Calculated properties

PET-OMat-S (machine-learned potential) gives HgCdSeTe (space group Pm) a volume of 33.5 Å³/atom.
PBEsol predicts that Ni3CoGe2Si2 (space group Pm, no. 6) ((001) in-plane biaxial strain of +4.5%) has a volume of 12.8 Å³/atom.
Experiment gives WP (Pnma) at ambient pressure a volume of 14.39 Å³/atom (diffraction). r2SCAN+rVV10 gives tungsten monophosphide (space group P-6m2, no. 187) (at 10 GPa) a volume of 13.9 Å³/atom.
r²SCAN predicts that Sc2YLaO6 (space group P-3m1, no. 164) ((0001) in-plane biaxial strain of -1.5%) has a volume of 14.1 Å³/atom.
As measured, unstrained TiO2 (P42/mnm) has a volume of 10.41 Å³/atom (diffraction). GFN1-xTB (tight binding) gives rutile (titanium(IV) oxide) (-0.8% [001] uniaxial strain) a volume of 9.2 Å³/atom.
LDA gives LuGaO3 (space group P63/mmc) a volume of 11.7 Å³/atom.
LDA gives lithium selenoindate (space group P-4m2, no. 115) a volume of 24.9 Å³/atom.
Tersoff (force field) predicts that GeSi2 (space group P3m1, no. 156) ((11-20) in-plane biaxial strain of -2.4%) has a volume of 20.1 Å³/atom.
SevenNet-l3i5 (machine-learned potential) predicts that PbTiBa2O6 (space group P4/mmm, no. 123) (at 5 GPa) has a volume of 14.2 Å³/atom.
PBEsol predicts that Al2In2P3Sb (space group Cmm2, no. 35) (P2-ordered) has a volume of 24.8 Å³/atom.
GFN1-xTB (tight binding) predicts that Al2GaAs3 (space group P3m1, no. 156) (+1.6% [1-100] uniaxial strain) has a volume of 22.6 Å³/atom.
PET-OMAD-S+D3(BJ) (machine-learned potential) predicts that InGaY2N4 (space group P-42m) has a volume of 15.2 Å³/atom.
PET-OMAD-S (machine-learned potential) predicts that SiGe5N8 (space group Pm, no. 6) (-0.75% [001] uniaxial strain) has a volume of 12.0 Å³/atom.
When PdRb2C2 (P-3m1) is measured, the volume is 26.30 Å³/atom (diffraction). PET-MAD-S 1.6+D3(BJ) (machine-learned potential) predicts that PdRb2C2 (space group P-3m1, no. 164) has a volume of 25.6 Å³/atom.
vdW-DF gives ZnSiBi2 (space group P4/mmm, no. 123) a volume of 27.4 Å³/atom.
GFN1-xTB (tight binding) predicts that Al3PAs2 (space group P3m1, no. 156) has a volume of 21.5 Å³/atom.